Simulation summary

| formula | space group | method | mean atomic volume [A^3/atom] | experiment |
|---|---|---|---|---|
| Pt3SrAs | P4mm | r²SCAN | 19.4 | - |
| strontium sulphate | P6_422 | r²SCAN | 16.8 | SrSO4 (Pnma): volume = 12.79 Å³/atom (diffraction) |
| PdMnSrAs2 | I-4m2 | r²SCAN | 20.8 | - |
| CrCsP2TeS6 | C2 | r2SCAN+rVV10 | 27.6 | - |
| Ga2CuRbCl8 | P-3 | r2SCAN+rVV10 | 24.7 | - |
| KScSe2O8 | C2/m | r²SCAN | 16.0 | - |
| Fe2Y2CP2 | C2/m | r²SCAN | 15.3 | - |
| IrCa3NaO6 | R-3c | r²SCAN | 12.4 | - |